With MACE-MPA-0 (machine-learned potential), we obtain for Ge2 N2 O1 [Cmc2$_1$, #36] (-1.2% biaxial strain in the (100) plane) a volume of 13.9 Å³ per atom. Experimentally, unstrained Ge2 N2 O1 (Cmc21) has a volume of 13.68 Å³/atom (diffraction).
Calculations on ZrGa2-type TiAl$_2$ (+1.5% uniaxial strain along [001]) with PET-OMat-S (machine-learned potential) yield a volume of 16.0 Å³ per atom. When unstrained TiAl2 (Cmmm) is measured, the volume is 16.09 Å³/atom (diffraction).
With PBEsol, we obtain for matlockite-type BaFBr [P4/nmm] a volume of 24.4 Å³ per atom. Measurements on it find a volume of 25.20 Å³/atom (diffraction).
Calculations on Hf1 N4 Si2 [I$\bar{4}$2d, #122] with GFN1-xTB (tight binding) (remark: doubtful: it relaxed to a cell whose proportions differ from the given one's by over 8%) yield a volume of 11.6 Å³ per atom.